Within DFT (PBEsol), zinc-blende gallium monophosphide (space group F-43m, #216) is found to have a calculated band gap Eg of 1.5 eV. Experimentally, it has a band gap of 2.26 eV (300 K).